Computed values

Task: estimate the r²SCAN result for CdSrPF (space group P4/nmm, No. 129) (fixed BaCdPF cell).
Answer: mean NN distance 2.653 Å and average nearest-neighbor distance at the 4-coordinate Sr site 2.564 Å

Task: estimate the LDA result for Zn4PbSeTe4 (space group R3m, No. 160) (remark: doubtful: the gap is so narrow that the bands may be inverted).
Answer: harmonic mean of the directional hole effective masses 0.314 m0

Task: estimate the PBE result for cubic TiPbO3.
Answer: calculated smallest direct gap 1.646 eV

Task: estimate the PET-OMAD-S (machine-learned potential) result for Sn2LuRbO6 (space group Amm2, No. 38) (under 1.5 GPa).
Answer: cell volume per atom 13.4 Å3/atom

Q: What does PBEsol give for Li3SbTe4 (space group Pm-3m)?
A: The cell volume per atom is 25.5 Å3/atom.

Task: estimate the PBE result for Cr3WO8 (space group Pm, No. 6) (-0.5% equibiaxial strain in (001)).
Answer: a-axis lattice constant 4.800 Å, lattice parameter b 2.926 Å, c 9.575 Å, crystal density 5.776 g/cm³, mean NN distance 1.903 Å and d_min(O–first shell) 1.845 Å

Q: What does HSE06@PBE give for ordered W0.5Mo0.5O3 (space group Imma, No. 74) (under 4.5 GPa)?
A: The calculated smallest direct gap is 1.821 eV.

Q: What does PBEsol give for Ge2SiN4 (space group P2_1/m, No. 11) (+1.5% biaxial strain in (001), no Poisson relaxation)?
A: The strain energy per atom is 7.441 meV per atom and the mean in-plane stress σ∥ (positive = tensile) is 6.854 GPa.

Task: estimate the PBE result for CrCuO2 (space group C2/m, No. 12).
Answer: electron effective mass 0.87 m0

Task: estimate the PBE result for CsGaS2-mC16 (space group C2/c) (-1% uniaxial strain along [010]).
Answer: a-axis lattice constant 7.774 Å, lattice parameter b 12.27 Å, c 6.012 Å, crystal density 3.357 g/cm³, mean NN distance 2.668 Å and d_min(S–first shell) 2.325 Å
In the lab, CsGaS2 (monoclinic TlGaSe2 type, layered, C2/c) shows a = 10.572, b = 10.571, c = 16.085 Å (single crystal, 293 K, single-crystal XRD, on the paper's own axes).

Q: What does WC give for ZnAg6Si (space group Pmm2, No. 25) (+0.75% equibiaxial strain in (001))?
A: The near-Fermi-level density of states (DOS, window half-width ≈ 0.2 eV) is 0.239 states/eV per atom, the strain energy per atom is 0.941 meV per atom and the mean in-plane stress σ∥ (positive = tensile) is 1.237 GPa.

Q: What does r²SCAN give for a 2D form of Bi2Sb4Se3Te6 (in-plane εxx = εyy = +1%)?
A: The electron affinity χ is 4.56 eV.

Task: estimate the rev-vdW-DF2 result for fluorite-type Sn2Pt.
Answer: cell volume per atom 23.9 Å3/atom
In the lab, it shows a volume of 22.25 Å³/atom (diffraction).

Q: What does HSE06@PBE give for Al2Ga4P5As (space group Cm, No. 8)?
A: The calculated smallest direct gap is 2.179 eV.

Task: estimate the GW (G0W0 from PBE) result for zinc-blende AlN.
Answer: calculated smallest direct gap 5.942 eV
When AlN (F-43m) is measured, the smallest direct gap is 5.93 eV (film, spectroscopic ellipsometry).

Task: estimate the PBE+D3(BJ) result for PtZrAs2Cl2 (space group P2/m, No. 10) (under 6 GPa).
Answer: cell volume per atom 18.9 Å3/atom